formula	space group	system	measured	method	remark	total magnetic moment per atom [μB/atom]
NiPt	R-3m	+2.4% uniaxial strain along [0001]	unstrained Ni0.5Pt0.5 (alloy, Fm-3m): saturation moment per atom = 0.22 μB (average moment per atom)	DFT (PBEsol)	-	0.5
tetragonal CaMnAsBi	I4/mmm, #139	(001) biaxial strain, ε = +3%	-	r2SCAN meta-GGA	-	0.0
trigonal CrCuCaF6	P-31c, #163	-	-	r2SCAN meta-GGA	-	0.3
monoclinic Co3Ru	C2/m, #12	-	-	DFT (PBEsol)	-	1.2
hexagonal VMoP2I2	P-6m2, #187	at a pressure of 0.5 GPa	-	r2SCAN meta-GGA	doubtful	0.5
hexagonal iron monostannide	-	-	-	DFT (PBEsol)	not the ground state	0.8
orthorhombic WVO5	Pmm2, #25	(001) biaxial strain, ε = +4.5%	-	DFT (PBE)	-	0.1
Ni2AgGe	Fm-3m	on the lattice of Ni2ZnGe	-	RPBE	-	0.0